DFT results

MACE-MPA-0+D3(BJ) (machine-learned potential) gives ordered MoS₀.₅Se₁.₅ [#31] (-2.4% equibiaxial strain in (001)) a strain energy per atom of 18.26 meV atom⁻¹ and a ⟨σ_∥⟩ (tension positive) of -6.428 GPa.

AM05 gives ordered In₀.₇₅Ga₀.₂₅P [#215] a computed VBM–CBM gap of 0.9 eV. Experiment gives In0.75Ga0.25P (P63mc) a band gap of 1.6 eV (nanostructure, 10 K, photoluminescence assigned to band-to-band emission).

PET-OMat-S (machine-learned potential) gives ordered GaSb₀.₅P₀.₅As [#119] an atomic volume of 26 Å^3/atom.

GGA-PBE gives ordered In₀.₅Al₀.₅As₀.₅Sb₀.₅ [#25] an atomic volume of 29 Å^3/atom.